Task: estimate the LAK result for MoMn (R-3m) (remark: not the ground state).
Answer: density of states within about 0.2 eV of the Fermi level 1.118 states/eV per atom, mean Fermi velocity 4.519 10⁵ m/s, spin polarisation near the Fermi level -23.23 % and largest spin moment on one atom 3.027 μB

Task: estimate the rev-vdW-DF2 result for h-BN (No. 194) (+2.4% biaxial strain in the (0001) plane, other dimensions held).
Answer: energy relative to the unstrained cell 32.28 meV/atom and mean in-plane stress, positive in tension 23.14 GPa

Task: estimate the MACE-MPA-0 (machine-learned potential) result for ordered Zn<sub>0.5</sub>Cd<sub>0.5</sub>Fe<sub>2</sub>O<sub>4</sub> (No. 216) (remark: not the ground state).
Answer: longitudinal speed of sound in a polycrystal 6.715 km/s, transverse speed of sound in a polycrystal 3.431 km/s and elastic Debye temperature 501.5 K

Task: estimate the DFT (PBEsol) result for SrTi2GeO6 (P4/mmm).
Answer: bulk modulus 191 GPa

Q: What does DFT (PBEsol) give for lithium scandium copper oxide (LiScCu<sub>2</sub>O<sub>4</sub>) (No. 123)?
A: The density of states within about 0.4 eV of the Fermi level is 0.205 states/eV per atom.

Task: estimate the DFT (PBE) result for rutile SnO2 (P42/mnm) (+2% biaxial strain in the (001) plane).
Answer: hole mass (harmonic mean over directions) 1.519 m_e and mean in-plane stress, positive in tension 4.830 GPa

Task: estimate the DFT-LDA result for LiAsF<sub>6</sub> (No. 148) (-2% uniaxial strain along [11-20]).
Answer: energy relative to the unstrained cell 0.770 meV/atom and uniaxial stress, positive in tension -1.203 GPa

Task: estimate the HSE06 hybrid DFT result for ordered Ba<sub>0.5</sub>Sr<sub>0.5</sub>TiO<sub>3</sub> (No. 225) (remark: doubtful: it includes the strain energy of another functional's geometry).
Answer: energy relative to the Pmm2 order 12.81 meV/atom

Q: What does DFT (PBE) give for vanadium cobalt germanide (VCoGe) (No. 194)?
A: The density of states within about 0.2 eV of the Fermi level is 1.030 states/eV per atom.

Task: estimate the DFT (PBEsol) result for an ultrathin sheet of CrOCl.
Answer: ionization potential 5.4 eV

Q: What does optB86b-vdW give for SnGeSi14 (P-42m)?
A: The mean electron mass is 0.27 electron masses.

Task: estimate the DFT (PBEsol) result for InSn (P63/mmc).
Answer: bulk modulus 46 GPa

Q: What does rev-vdW-DF2 give for FeCoSeTe (No. 25) (-2.25% biaxial strain in the (001) plane, other dimensions held)?
A: The mean distance to the nearest neighbour is 2.327 Å, the shortest distance from Te to its first shell of neighbours is 2.458 Å and the longest distance from Te to its first shell of neighbours is 2.464 Å.

Q: What does DFT (PBE) give for potassium sodium scandium fluoride (K<sub>2</sub>NaScF<sub>6</sub>) (No. 123) (remark: doubtful)?
A: The mean electron mass is 4.38 electron masses.

Q: What does DFT (PBEsol) give for gold scandium hafnium oxide (AuScHf<sub>2</sub>O<sub>6</sub>) (No. 25)?
A: The hole mass (harmonic mean over directions) is 1.862 m_e.

Q: What does DFT (PBE) give for B2 AuZn?
A: The density is 13.53 g/cm³, the mean distance to the nearest neighbour is 2.755 Å, the lattice constant a is 3.182 Å and the mean distance from the Au site to its 8 nearest neighbours is 2.755 Å.
In experiments on AuZn (Pm-3m), a = 3.14 Å (B2).

Task: estimate the r2SCAN meta-GGA result for niobium molybdenum nitride (NbMoN<sub>2</sub>) (No. 25).
Answer: density of states within about 0.2 eV of the Fermi level 0.396 states/eV per atom and mean Fermi velocity 4.569 10⁵ m/s

Q: What does WC give for an ultrathin sheet of tantalum vanadium niobium sulfide (TaVNb<sub>2</sub>S<sub>8</sub>) (+2.4% biaxial strain in its plane)?
A: The work function is 5.6 eV.

Task: estimate the HSE06@PBE result for yttrium gallium aluminum nitride (YGaAl<sub>2</sub>N<sub>4</sub>) (No. 111) (+1.8% shear strain between [110] and [001]).
Answer: computed band gap 3.1 eV

Q: What does DFT (PBEsol) give for Cd<sub>6</sub>ZnSTe<sub>6</sub> (No. 8) (-0.5% biaxial strain in the (100) plane)?
A: The hole mass (harmonic mean over directions) is 0.145 m_e, the energy relative to the unstrained cell is 0.483 meV/atom and the mean in-plane stress, positive in tension is -0.379 GPa.

Task: estimate the r2SCAN meta-GGA result for AgCuAl<sub>2</sub> intermetallic (No. 10) (-1.2% biaxial strain in the (001) plane).
Answer: computed band gap 0.0 eV

Task: estimate the DFT-LDA result for ScCu2AlO4 (P-3m1).
Answer: elastic constant C44 27.48 GPa

Task: estimate the DFT-LDA result for Co<sub>3</sub>Pd intermetallic (No. 187) (remark: doubtful: it includes the strain energy of another functional's geometry).
Answer: energy of formation 0.1 eV per atom

Q: What does PET-OMat-S (machine-learned potential) give for strontium zirconium tin oxide (Sr<sub>2</sub>ZrSnO<sub>6</sub>) (No. 87)?
A: The volume is 14 Å³ per atom.

Task: estimate the DFT (PBE) result for rock salt SiC (+3% biaxial strain in the (001) plane).
Answer: density of states within about 0.2 eV of the Fermi level 0.158 states/eV per atom, mean Fermi velocity 5.410 10⁵ m/s, energy relative to the unstrained cell 17.17 meV/atom and mean in-plane stress, positive in tension 9.992 GPa

Q: What does DFT-LDA give for Mn<sub>2</sub>FeCo intermetallic (No. 47) (+0.5% biaxial strain in the (001) plane) (remark: doubtful)?
A: The density of states within about 0.2 eV of the Fermi level is 1.464 states/eV per atom.

Task: estimate the DFT (PBEsol) result for GaB<sub>3</sub>P<sub>4</sub> (No. 38) (Imm2 order).
Answer: energy relative to the P-43m order 9.230 meV/atom

Q: What does PET-OMat-S (machine-learned potential) give for ordered Cd<sub>0.5</sub>Hg<sub>0.5</sub>S (No. 156)?
A: The volume is 27 Å³ per atom.

Task: estimate the DFT (PBEsol) result for ordered Sn<sub>0.5</sub>Si<sub>0.5</sub>C (No. 156) (P3m1 order with 25% unlike pairs).
Answer: lattice constant a 3.320 Å, lattice constant c 10.95 Å, density 5.426 g/cm³ and mean distance to the nearest neighbour 1.973 Å

Task: estimate the DFT (PBE) result for tantalum niobium vanadium nitride (TaNbVN<sub>3</sub>) (No. 174) (-1.5% biaxial strain in the (0001) plane).
Answer: volume 11 Å³ per atom

Q: What does DFT (PBE) give for rock salt ZrN (+3% biaxial strain in the (001) plane)?
A: The volume is 13 Å³ per atom.
Experiment gives unstrained ZrN (Fm-3m) a volume of 11.99 Å³/atom (diffraction).

Task: estimate the DFT (PBE) result for hcp Cu (No. 194) (-1.2% biaxial strain in the (11-20) plane).
Answer: computed band gap 0.0 eV
Experiment gives unstrained Cu (phase not stated) a band gap of 0 eV (a metal, no gap).